First-principles data

Ge₂SiC (P3m1) | PBEsol | lattice parameter a: 3.533 Å | lattice constant c: 5.984 Å
cubic Laves phase ScNi₂ | PBEsol | lattice parameter a: 6.813 Å; vs lab value: a = 6.926 Å (diffraction)
B1 magnesia | PBEsol | lattice parameter a: 4.218 Å | density ρ: 3.567 g/cm^3 | average nearest-neighbour interatomic distance: 2.109 Å | mean interatomic distance between magnesium and its 6 nearest neighbouring atoms: 2.109 Å; vs lab value: a = 4.212 Å (single crystal), density = 3.579 g/cm³ (single crystal, 298 K)
NaMo3Se3 (P63/m) | r2SCAN | lattice parameter a: 8.779 Å | lattice constant c: 4.487 Å; vs lab value: a = 8.65 Å
Zr₂BC (R3̄m) | PBE | lattice parameter a: 3.361 Å | lattice constant c: 16.96 Å | density ρ: 6.161 g/cm^3 | average nearest-neighbour interatomic distance: 2.379 Å | smallest interatomic separation: 2.356 Å
NbFeZn2 (P4/mmm) | PBEsol | lattice parameter a: 2.718 Å | lattice constant c: 7.502 Å | density ρ: 8.372 g/cm^3 | average nearest-neighbour interatomic distance: 2.607 Å | smallest interatomic separation: 2.570 Å
YNb₆Sn₆ (P6/mmm) | PBE | lattice parameter a: 5.795 Å | lattice constant c: 9.614 Å; vs lab value: a = 5.75, c = 9.5 Å (293 K, diffraction)
Ga₅SbP₆ (P1) | PBEsol | lattice parameter a: 3.859 Å | b-axis length: 6.700 Å | lattice constant c: 10.14 Å | density ρ: 4.349 g/cm^3 | average nearest-neighbour interatomic distance: 2.368 Å | mean interatomic distance between antimony and its 4 nearest neighbouring atoms: 2.631 Å
antiperovskite Sr₃PbO | PBEsol | lattice parameter a: 5.124 Å | density ρ: 6.000 g/cm^3 | average nearest-neighbour interatomic distance: 2.774 Å | mean interatomic distance between strontium and its 2 nearest neighbouring atoms: 2.562 Å; vs lab value: a = 5.15 Å (diffraction)
WAl₅ (P6₃22), Si_Al (site 2 of 3), 1 in 30 | PBE | lattice parameter a: 4.905 Å | lattice constant c: 8.863 Å | average distance from the dopant site to its 12 nearest neighbors: 2.774 Å | volume change per atom: -0.499 %
In4GaSb5 (Imm2) | PBEsol | lattice parameter a: 4.553 Å | b-axis length: 22.70 Å | lattice constant c: 6.400 Å | density ρ: 5.713 g/cm^3 | average nearest-neighbour interatomic distance: 2.747 Å | mean interatomic distance between antimony and its 4 nearest neighbouring atoms: 2.781 Å
LiTl₂InF₆ (Fm3̄m), Ge_In, 1 in 4 | PBE | lattice parameter a: 8.564 Å | average distance from the dopant site to its 6 nearest neighbors: 1.846 Å | volume change per atom: 0.154 %
Sn4Si4C5Ge3 (Pm) | r2SCAN | lattice parameter a: 6.353 Å | b-axis length: 3.539 Å | lattice constant c: 12.08 Å
WMo (C2/m), Mn substituting for W (next to 4 Mo and 4 W), 1 in 12 | r2SCAN | lattice parameter a: 9.962 Å | b-axis length: 3.154 Å | lattice constant c: 8.921 Å | average distance from the dopant site to its 8 nearest neighbors: 2.739 Å | volume change per atom: -0.612 %
ordered In₀.₄Ga₀.₆P (Imm2) | PBE | lattice parameter a: 4.014 Å | b-axis length: 20.16 Å | lattice constant c: 5.674 Å | density ρ: 4.293 g/cm^3 | average nearest-neighbour interatomic distance: 2.417 Å | smallest interatomic separation: 2.379 Å
Ga₅AlSb₆ (P1), Mg_Ga (site 5 of 5), 1 in 10 | PBE | lattice parameter a: 4.406 Å | b-axis length: 7.616 Å | lattice constant c: 11.71 Å | average distance from the dopant site to its 4 nearest neighbors: 2.768 Å | volume change per atom: 0.703 %
germanium monosulfide (GeS) (R3m) | rev-vdW-DF2 | lattice parameter a: 3.798 Å | lattice constant c: 9.821 Å | density ρ: 4.252 g/cm^3 | average nearest-neighbour interatomic distance: 2.559 Å | mean interlayer distance: 3.273 Å; vs lab value: GeS (amorphous): density = 3.31 g/cm³
Na₆Cl₅I (Cmmm) | PBEsol | lattice parameter a: 5.790 Å | b-axis length: 17.16 Å | lattice constant c: 5.783 Å
GeSi₂ (C2/m), Sn_Si (site 3 of 4), 1 in 16 | PBEsol | lattice parameter a: 20.43 Å | b-axis length: 3.931 Å | lattice constant c: 6.814 Å | average distance from the dopant site to its 4 nearest neighbors: 2.534 Å | volume change per atom: 2.470 %
Co2Si-type dinickel germanide | PBE | lattice parameter a: 5.159 Å | b-axis length: 3.838 Å | lattice constant c: 7.274 Å | density ρ: 8.762 g/cm^3 | average nearest-neighbour interatomic distance: 2.393 Å | smallest interatomic separation: 2.375 Å
Sc5Al2N7 (C2/m) | PBEsol | lattice parameter a: 10.22 Å | b-axis length: 3.081 Å | lattice constant c: 9.345 Å
BaZrO3 (I4/mcm), N substituting for O (site 2 of 2), 8.33% N | PBEsol | lattice parameter a: 5.933 Å | lattice constant c: 8.398 Å | average distance from the dopant site to its 2 nearest neighbors: 2.143 Å | volume change per atom: 0.984 %
YSc₂In₂N₅ (Imm2) | r2SCAN | lattice parameter a: 3.285 Å | b-axis length: 4.681 Å | lattice constant c: 16.34 Å
NaBiSSe (R3m), Zn substituting for Na, 1 in 7 | PBEsol | lattice parameter a: 4.100 Å | lattice constant c: 20.29 Å | average distance from the dopant site to its 6 nearest neighbors: 2.852 Å | volume change per atom: -1.072 %